[r2SCAN0] sodium iodide NaI in Fm-3m: calculated electronic band gap = 5.83 eV [experiment: optical gap 5.6 eV (lowest absorption peak)]